We ran rVV10 on C7H8N4Te (P21) and found that its atomic volume is 10.9 Å3/atom. We ran LDA on rhombohedral HgPbSeTe (No. 160) and found that its atomic volume is 34.5 Å3/atom. We ran rev-vdW-DF2 on TiSe2 (P63mc) (-1.6% biaxial strain in the (0001) plane) and found that its atomic volume is 21.5 Å3/atom. As measured, unstrained TiSe2 (P-3m1) has a volume of 21.80 Å³/atom (diffraction). When trigonal AsGa3In3P5 (No. 156) (uniaxial [1-100] strain of -2%) is calculated with r²SCAN, the atomic volume is 23.1 Å3/atom. We ran SevenNet-l3i5 (machine-learned potential) on hexagonal Y3Au2Ag3 intermetallic (No. 189) (uniaxial [11-20] strain of +1%) and found that its atomic volume is 23.3 Å3/atom. We ran PET-OMat-S (machine-learned potential) on tetragonal NbIrAgAl intermetallic (No. 131) and found that its atomic volume is 16.3 Å3/atom. When tetragonal mercury zinc sulfide Hg2Zn5S7 (No. 119) is calculated with HSE06, the atomic volume is 21.5 Å3/atom. When Pd6SbTe2 (I4mm) is calculated with PBEsol, the atomic volume is 18.6 Å3/atom. When tetragonal Cd3Dy intermetallic (No. 139) (uniaxial [110] strain of -1.2%) is calculated with PBEsol, the atomic volume is 22.1 Å3/atom. We ran r²SCAN on Mn2MoN (R3m) (+1% biaxial strain in the (11-20) plane) (remark: doubtful) and found that its atomic volume is 11.5 Å3/atom. When Np2Rh2Sn (P4/mbm) is calculated with PBEsol, the atomic volume is 19.8 Å3/atom. We ran r²SCAN on tetragonal FeNi9Cu2 intermetallic (No. 123) (uniaxial [001] strain of -1.2%) and found that its atomic volume is 10.7 Å3/atom. We ran PET-MAD-S 1.6 (machine-learned potential) on monoclinic Ge4SeTe3 (No. 8) and found that its atomic volume is 27.0 Å3/atom. When orthorhombic Ti2V4Pd3 intermetallic (No. 42) is calculated with PBEsol, the atomic volume is 14.3 Å3/atom. We ran LDA on triclinic C4H6Cl10Ge4 (No. 2) (uniaxial [010] strain of -1%) and found that its atomic volume is 17.3 Å3/atom. We ran MACE-MPA-0 (machine-learned potential) on tetragonal Ta3Nb2Rh intermetallic (No. 123) ((001)-plane biaxial strain: +1.5%) and found that its atomic volume is 17.9 Å3/atom. When orthorhombic nickel antimonide Ni3Sb2 (No. 72) is calculated with r²SCAN, the atomic volume is 15.7 Å3/atom. We ran PBEsol on tetragonal iron zirconium fluoride FeZrF6 (No. 123) (ordered P4/mmm structure with 33% unlike-atom pairs) and found that its atomic volume is 16.8 Å3/atom. When monoclinic Pd2CoSn4 intermetallic (No. 12) ((001)-plane biaxial strain: -1.5%) is calculated with r²SCAN, the atomic volume is 19.8 Å3/atom. When B2 ErZn (No. 221) is calculated with PBEsol, the atomic volume is 21.6 Å3/atom. When C10H8N2S (P-1) (at 4.5 GPa) is calculated with HSE06+D3(BJ), the atomic volume is 8.3 Å3/atom. In the lab, C10H8N2S (P-1) at ambient pressure shows a volume of 10.49 Å³/atom (120 K, diffraction). When monoclinic H8N2S2Sn4 (No. 15) ((001)-plane biaxial strain: +2%) is calculated with rVV10, the atomic volume is 16.9 Å3/atom. We ran PBEsol on rhombohedral As4GaIn4P (No. 160) and found that its atomic volume is 26.6 Å3/atom. We ran PBEsol on trigonal RuRh intermetallic (No. 164) (uniaxial [11-20] strain of +2%) and found that its atomic volume is 13.6 Å3/atom. We ran HSE06 on monoclinic magnesium aluminum phosphide Mg3Al2P4 (No. 15) (under 3 GPa pressure) and found that its atomic volume is 18.8 Å3/atom. When trigonal Ge6PbSi5 (No. 156) (under 0.5 GPa pressure) is calculated with HSE06, the atomic volume is 22.7 Å3/atom. When monoclinic scandium bismuth oxide Sc2Bi4O9 (No. 12) is calculated with PBEsol, the atomic volume is 16.0 Å3/atom. When Mg5Y (P4/mmm) is calculated with WC, the atomic volume is 23.7 Å3/atom. We ran LDA on Sc2C (P-3m1) (-0.75% biaxial strain in the (0001) plane) and found that its atomic volume is 16.8 Å3/atom. We ran r²SCAN on monoclinic Ge2NbSi2Ti (No. 5) and found that its atomic volume is 15.1 Å3/atom. When tetragonal Ag5CuO2Te (No. 123) is calculated with PBEsol, the atomic volume is 19.0 Å3/atom. We ran r²SCAN on hexagonal molybdenum germanide MoGe2 (No. 180) ((0001)-plane biaxial strain: -0.75%) and found that its atomic volume is 14.9 Å3/atom. Experiment gives unstrained MoGe2 (Pnma) a volume of 15.65 Å³/atom (diffraction).